Compound	Symmetry	Case	expt.	Theory	Remark	Result
BiInMg2	No. 123	Sn on the Bi site, 1 out of 8	-	MS0	-	density of states within about 0.4 eV of the Fermi energy 0.383 states/eV per atom
RuCo3V4	No. 229	-	-	r2SCAN+rVV10	doubtful: the cells may be in different spin or electronic states, so their differences needn't come from the stated change	ΔH_mix relative to VRu (Pm-3m) and VCo (Pm-3m) -2.316 meV/atom
Rh4Fe	No. 139	-	-	DFT-HSE06	not the ground state	calculated bandgap 0.00 eV
PtTe5	No. 65	(100) surface, 8.2 Å thick film	-	HSE12	doubtful	density of states within about 0.2 eV of the Fermi energy 0.473 states/eV per atom
Rh2Cr	No. 141	(001) surface, 5.6 Å thick film	-	DFT-PBEsol	-	density of states within about 0.2 eV of the Fermi energy 1.567 states/eV per atom; spin polarization P close to the Fermi level 17.13 %; maximum local spin moment 2.621 Bohr magnetons
Al3InAs2Sb2	No. 8	Ga on the In site, 1 out of 4	-	DFT-HSE06	doubtful: it includes the strain energy of another functional's geometry	substitution energy E_sub -0.18 eV
Ni4TiZr2Si4	No. 44	-	-	DFT-PBEsol	-	E_f -0.93 eV atom⁻¹
Rb2PdF5	P4/mmm	-	-	DFT-PBEsol	-	density of states within about 0.4 eV of the Fermi energy 0.081 states/eV per atom
In2SrI4	No. 12	-	-	DFT-PBEsol	-	volume 41.1 Å^3/atom
MgCN2	R-3m	As substituting for C, 1 in 8	-	DFT (LDA)	doubtful	calculated width of the largest electronic gap close to EF 1.090 eV
Ca4MgTe4S	Immm	-	-	optB88-vdW	-	E_f -1.75 eV atom⁻¹
RuPdAs	F-43m	-	-	PET-OMAD-S (machine-learned potential)	-	longitudinal acoustic velocity (polycrystalline average) 5.224 km s⁻¹; polycrystalline transverse sound velocity 2.502 km s⁻¹; elastic Debye temperature θD 335.3 K
HgS	No. 136	(100) surface, 14.3 Å thick film	bulk HgS (P3221): band gap 2.0 eV	DFT-HSE06	-	calculated bandgap 1.09 eV
Mg2Si	Fm-3m	-	bulk modulus 55 GPa	vdW-DF	-	bulk modulus 53 GPa
Cr2Ti	No. 227	Sb on the Ti site, 1 out of 8	-	mBEEF	-	density of states within about 0.4 eV of the Fermi energy 0.630 states/eV per atom
ZnLiRbTeS	No. 20	-	-	optB86b-vdW	-	hole effective mass (harmonic mean over directions) 0.703 m_0